First-principles data

Within DFT-r2SCAN, Nb6WMo5 in Immm is found to have a cell length a of 4.556 angstrom, a b of 6.446 angstrom, a cell parameter along the c axis of 13.65 angstrom, a density of 10.11 g cm⁻³, a mean NN distance of 2.785 angstrom and a minimum atomic pair distance r_min of 2.784 angstrom.
Within DFT-r2SCAN, orthorhombic VSe (vanadium(II) selenide) in No. 63 is found to have a cell length a of 3.842 angstrom, a b of 6.373 angstrom and a cell parameter along the c axis of 6.035 angstrom.
Within DFT-r2SCAN, TiBiSe2 in P-6m2 is found to have a cell length a of 3.554 angstrom, a cell parameter along the c axis of 9.007 angstrom, a density of 6.991 g cm⁻³, a mean NN distance of 2.669 angstrom and a minimum atomic pair distance r_min of 2.578 angstrom.
A Ba substitutional on La (18-fold site) in hexagonal Mn3Cu9La2As7 in No. 174 (1 in 4) was studied in DFT-PBEsol (remark: not the ground state), where its cell length a equals 9.739 angstrom, its cell parameter along the c axis equals 4.018 angstrom, its avg. dopant–NN distance (18 neighbors) equals 3.286 angstrom and its per-atom volume change ΔV/V0 equals 1.199 %.
P substituting for S in Cd2OS in I-42d (12.5% P) was studied in DFT-r2SCAN, where its cell length a equals 5.538 angstrom, its cell parameter along the c axis equals 10.70 angstrom, its avg. dopant–NN distance (4 neighbors) equals 2.531 angstrom and its per-atom volume change ΔV/V0 equals 0.228 %.
A Te substitutional on Bi in orthorhombic BiAuCs2 in No. 63 (1 in 8) was studied in DFT-r2SCAN, where its cell length a equals 11.82 angstrom, its b equals 8.110 angstrom, its cell parameter along the c axis equals 7.434 angstrom, its avg. dopant–NN distance (2 neighbors) equals 2.963 angstrom and its per-atom volume change ΔV/V0 equals -0.402 %.
A Ca substitutional on Ba in cubic HfBa6O8 in No. 225 (1 in 12) was studied in DFT-r2SCAN, where its cell length a equals 10.69 angstrom, its avg. dopant–NN distance (6 neighbors) equals 2.621 angstrom and its per-atom volume change ΔV/V0 equals -1.805 %.
A Pd substitutional on Y in AlB2-type yttrium diboride (1 in 18) was studied in DFT-PBEsol, where its cell length a equals 3.249 angstrom, its cell parameter along the c axis equals 3.818 angstrom, its avg. dopant–NN distance (12 neighbors) equals 2.689 angstrom and its per-atom volume change ΔV/V0 equals -1.672 %.
An Al substitutional on In (4-fold site) in tetragonal In5S8 in No. 119 (1 in 10) was studied in DFT-PBEsol, where its cell length a equals 7.462 angstrom, its cell parameter along the c axis equals 10.58 angstrom, its avg. dopant–NN distance (4 neighbors) equals 2.309 angstrom and its per-atom volume change ΔV/V0 equals -2.851 %.
monoclinic Ni2Pd3 in No. 15 was studied in DFT-r2SCAN, where its cell length a equals 4.658 angstrom, its b equals 13.20 angstrom, its cell parameter along the c axis equals 4.663 angstrom, its density equals 10.78 g cm⁻³, its mean NN distance equals 2.581 angstrom and its angle β between the conventional lattice vectors a and c equals 110.2 °.
Br substituting for Se (8-fold site) in Pd3Se2 in Cmcm (1 in 12) was studied in DFT-r2SCAN, where its cell length a equals 3.637 angstrom, its b equals 12.24 angstrom, its cell parameter along the c axis equals 7.817 angstrom, its avg. dopant–NN distance (8 neighbors) equals 2.845 angstrom and its per-atom volume change ΔV/V0 equals 0.993 %.
monoclinic Al5Cr in No. 15 was studied in DFT-PBEsol, where its cell length a equals 8.371 angstrom, its b equals 4.833 angstrom and its cell parameter along the c axis equals 9.015 angstrom.
Within DFT-r2SCAN, a Co substitutional on W (6-fold site) in monoclinic W2As3 in No. 12 (1 in 12) is found to have a cell length a of 13.18 angstrom, a b of 3.355 angstrom, a cell parameter along the c axis of 9.504 angstrom, an avg. dopant–NN distance (6 neighbors) of 2.464 angstrom and a per-atom volume change ΔV/V0 of -1.115 %.
An Ag substitutional on Ti in trigonal Al3Ru6WTi2 in No. 164 (1 in 6) was studied in DFT-r2SCAN, where its cell length a equals 4.300 angstrom, its cell parameter along the c axis equals 10.51 angstrom, its avg. dopant–NN distance (14 neighbors) equals 2.817 angstrom and its per-atom volume change ΔV/V0 equals 0.242 %.
An Ag substitutional on Au in monoclinic Au2RhSr8 in No. 12 (1 in 6) was studied in DFT-r2SCAN, where its cell length a equals 13.45 angstrom, its b equals 9.685 angstrom, its cell parameter along the c axis equals 7.363 angstrom, its avg. dopant–NN distance (7 neighbors) equals 3.310 angstrom and its per-atom volume change ΔV/V0 equals 0.554 %.
Zn substituting for In in Ba3Pd7In2 in C2/m (1 in 6) was studied in DFT-PBEsol, where its cell length a equals 9.977 angstrom, its b equals 5.749 angstrom, its cell parameter along the c axis equals 9.334 angstrom, its avg. dopant–NN distance (6 neighbors) equals 2.615 angstrom and its per-atom volume change ΔV/V0 equals -1.130 %.
Within DFT-r2SCAN, La2Pd6BSn in C2/m is found to have a cell length a of 10.06 angstrom, a b of 5.809 angstrom and a cell parameter along the c axis of 7.458 angstrom.
trigonal PbSi2 in No. 156 was studied in DFT-PBEsol, where its cell length a equals 4.174 angstrom and its cell parameter along the c axis equals 20.63 angstrom.
Within DFT-r2SCAN, a Fe substitutional on Ni (next to 1 Co, 1 Ge, 7 Ni and 4 Si) in monoclinic Ni7CoSi2Ge2 in No. 6 (1 in 14) is found to have a cell length a of 5.024 angstrom, a b of 3.698 angstrom, a cell parameter along the c axis of 7.133 angstrom, an avg. dopant–NN distance (13 neighbors) of 2.529 angstrom and a per-atom volume change ΔV/V0 of -0.335 %.
A Sn substitutional on Pb in orthorhombic PbRb2O3 in No. 62 (1 in 4) was studied in DFT-r2SCAN, where its cell length a equals 5.988 angstrom, its b equals 10.85 angstrom, its cell parameter along the c axis equals 7.414 angstrom, its avg. dopant–NN distance (5 neighbors) equals 2.055 angstrom and its per-atom volume change ΔV/V0 equals -1.455 %.
hexagonal Al3LaGe2 in No. 194 was studied in DFT-r2SCAN, where its cell length a equals 4.562 angstrom and its cell parameter along the c axis equals 13.34 angstrom.
A Bi substitutional on Ge (next to 2 S and 1 Se) in monoclinic ordered Sn0.5Ge0.5S0.5Se0.5 in No. 6 (12.5% Bi) was studied in r2SCAN+rVV10, where its cell length a equals 4.496 angstrom, its b equals 3.962 angstrom, its cell parameter along the c axis equals 10.96 angstrom, its avg. dopant–NN distance (3 neighbors) equals 2.804 angstrom and its per-atom volume change ΔV/V0 equals 1.275 %.
LaRu2Si2N in I4/mmm was studied in DFT-r2SCAN, where its cell length a equals 4.105 angstrom and its cell parameter along the c axis equals 11.42 angstrom.
In4Ga4SSe7 in P1 was studied in r2SCAN+D3(BJ), where its cell length a equals 3.866 angstrom, its b equals 6.713 angstrom and its cell parameter along the c axis equals 16.87 angstrom.
Ge substituting for N in CaMg2N2 in P-3m1 (1 in 18) was studied in DFT-r2SCAN, where its cell length a equals 3.582 angstrom, its cell parameter along the c axis equals 6.154 angstrom, its avg. dopant–NN distance (4 neighbors) equals 2.492 angstrom and its per-atom volume change ΔV/V0 equals 4.543 %.
Within DFT-r2SCAN, a vanadium substitutional on Cu in stannite CZGeSe (1 in 8) is found to have a cell length a of 5.630 angstrom, a cell parameter along the c axis of 11.24 angstrom, an avg. dopant–NN distance (4 neighbors) of 2.471 angstrom and a per-atom volume change ΔV/V0 of 2.265 %.
Within DFT-r2SCAN, monoclinic FeAsSe in No. 14 is found to have a cell length a of 5.896 angstrom, a b of 5.838 angstrom, a cell parameter along the c axis of 5.936 angstrom, a density of 7.401 g cm⁻³, a mean NN distance of 2.333 angstrom and an angle β between the conventional lattice vectors a and c of 112.9 °. Experimentally, FeAsSe (P21/c) has a = 5.959, b = 5.875, c = 5.998 Å (synchrotron powder X-ray diffraction, on the paper's own axes) and a density of 7.24 g/cm³ (arsenopyrite type, 298 K, X-ray density).
tetragonal CaKRbH4 in No. 107 was studied in DFT-HSE06, where its cell length a equals 4.458 angstrom, its cell parameter along the c axis equals 14.49 angstrom, its density equals 1.945 g cm⁻³, its mean NN distance equals 2.412 angstrom and its minimum atomic pair distance r_min equals 2.229 angstrom.
Within DFT-r2SCAN, monoclinic ordered Ta0.2Nb0.8N in No. 8 is found to have a cell length a of 7.698 angstrom, a b of 2.951 angstrom, a cell parameter along the c axis of 10.04 angstrom and an angle β between the conventional lattice vectors a and c of 107.8 °.
An Ag substitutional on Rh in tetragonal Rh2CeSi2 in No. 139 (1 in 10) was studied in DFT-PBEsol, where its cell length a equals 4.050 angstrom, its cell parameter along the c axis equals 10.06 angstrom, its avg. dopant–NN distance (4 neighbors) equals 2.498 angstrom and its per-atom volume change ΔV/V0 equals 0.910 %.
Within DFT-r2SCAN, an In substitutional on Ge (site 3 of 3) in orthorhombic AgPt3Sr2Ge4 in No. 21 (1 in 12) is found to have a cell length a of 6.351 angstrom, a b of 6.328 angstrom, a cell parameter along the c axis of 10.15 angstrom, an avg. dopant–NN distance (5 neighbors) of 2.766 angstrom and a per-atom volume change ΔV/V0 of 1.660 %.
Ga substituting for B in Ca3IrNi6B2 in C2/m (1 in 6) was studied in DFT-r2SCAN, where its cell length a equals 8.873 angstrom, its b equals 5.121 angstrom, its cell parameter along the c axis equals 7.884 angstrom, its avg. dopant–NN distance (6 neighbors) equals 2.269 angstrom and its per-atom volume change ΔV/V0 equals 2.558 %.